Calculated properties

According to SevenNet-l3i5 (machine-learned potential), BiTlSe2 (space group R-3m, No. 166) (+2% equibiaxial strain in (0001), other strain components zero) (remark: without LO-TO splitting) has a highest zone-center phonon frequency of 132 cm⁻¹.
According to GGA-PBEsol, AlGaP2 (space group Pmc21, No. 26) (uniaxial [001] strain of +2.4%) has a hole mass (harmonic mean over directions) of 0.327 m_e, an energy relative to the unstrained cell of 5.852 meV/atom and a uniaxial stress, positive in tension of 3.836 GPa.
At the GGA-PBEsol level, ZrTiSiGe (space group Pm) (at 3 GPa) shows a density of states within about 0.2 eV of the Fermi level of 0.263 states/eV per atom.
According to DFT-LDA, TiSe2 (space group P42/nmc) (at 2 GPa) (remark: doubtful) has a density of states within about 0.2 eV of the Fermi level of 0.284 states/eV per atom.
According to GGA-PBE, MnBaSb2 (space group I4/mmm, No. 139) (uniaxial [110] strain of +0.75%) has a net magnetic moment of 0.0 μB per atom.
According to PBE+D3(BJ), SnPt2S6 (space group P-3m1) has a lattice constant a of 3.601 Å, a lattice constant c of 15.35 Å, a density of 6.756 g/cm³ and a mean distance to the nearest neighbour of 2.453 Å.
At the vdW-DF-C09 level, Pd3Mg (space group Cmmm, No. 65) (-3.6% uniaxial deformation along [001], cell otherwise fixed) shows a computed band gap of 0.0 eV.
According to GGA-PBE, HfN (space group P63/mmc) (-2% biaxial strain in the (0001) plane) has a lattice constant a of 3.087 Å, a lattice constant c of 5.493 Å, a density of 14.10 g/cm³, a mean distance to the nearest neighbour of 2.250 Å, a shortest distance from Hf to its first shell of neighbours of 2.250 Å and a longest distance from Hf to its first shell of neighbours of 2.250 Å. Experimentally, unstrained HfN (Fm-3m) has a density of 14 g/cm³ (theoretical density).
At the DFT-LDA level, L12 Zn3Nb (space group Pm-3m, No. 221) shows a density of states within about 0.2 eV of the Fermi level of 0.341 states/eV per atom and a mean Fermi velocity of 5.545 10⁵ m/s.
At the PET-OMat-S (machine-learned potential) level, CdPbSSe (space group P3m1, No. 156) (remark: without LO-TO splitting) shows a highest zone-center phonon frequency of 244 cm⁻¹.
At the rigid-ion Morse (force field) level, cassiterite (SnO2) ((110) in-plane biaxial strain of -1%) shows a lowest optical phonon at the zone centre (negative if imaginary) of 163.4 cm⁻¹.
According to GGA-PBEsol, SnNi2Au (space group Fm-3m, No. 225) has a volume of 14 Å³ per atom.
At the r2SCAN+rVV10 level, SnTaTe4 (space group P-6m2, No. 187) shows a density of states within about 0.2 eV of the Fermi level of 0.771 states/eV per atom.
At the MACE-MPA-0 (machine-learned potential) level, ZrCaB4C4 (space group P4/m, No. 83) shows a volume of 10 Å³ per atom.
According to r2SCAN+D4, Al4Te2SeS (space group P3m1, No. 156) (P = 8 GPa) has a lowest optical phonon at the zone centre (negative if imaginary) of 43.10 cm⁻¹.
At the rigid-ion Morse (force field) level, tetragonal TiBaO3 (remark: doubtful; without LO-TO splitting) shows a highest zone-center phonon frequency of 644 cm⁻¹. As measured, it has a highest zone-centre phonon of 519 cm⁻¹ (polycrystal, Raman).
At the GGA-PBEsol level, CeLaSb2Te2 (space group P4mm) (-1.5% uniaxial strain along [100]) shows a largest spin moment on one atom of 0.579 μB, an energy relative to the unstrained cell of 1.578 meV/atom and a uniaxial stress, positive in tension of -1.139 GPa.
At the GGA-PBE level, MgCd2Zn3O6 (space group C222) (+1% biaxial strain in the (010) plane) shows a longest distance from Zn to its first shell of neighbours of 2.035 Å and a strain normal to the (010) plane of -1.564 %.
At the r²SCAN level, CoNi4Si10 (space group I4/m) shows a volume of 13 Å³ per atom.
At the GGA-PBEsol level, NiCoRuSi6 (space group P3m1, No. 156) (P = 4.5 GPa) shows a density of states within about 0.2 eV of the Fermi level of 0.332 states/eV per atom.
According to PBE+U, TaTiSr2O6 (space group P4/mmm, No. 123) has a density of states within about 0.2 eV of the Fermi level of 0.218 states/eV per atom.
According to GGA-PBEsol, Pb3Y5 (space group P63/mcm, No. 193) has a formation energy of -0.7 eV per atom. When it is measured, the formation enthalpy is -535.2 kJ/mol, or -0.6934 eV/atom (direct isoperibol calorimetry).
According to r²SCAN, PbHfO3 (space group I4/m) has a mean electron effective mass of 0.41 electron masses.
According to GW (G0W0@PBE), WS2 (space group P63/mmc) (+3% uniaxial strain along [1-100]) has a computed band gap of 1.2 eV. Experiment gives unstrained WS2 (P63/mmc) a band gap of 1.4 eV (indirect, bulk).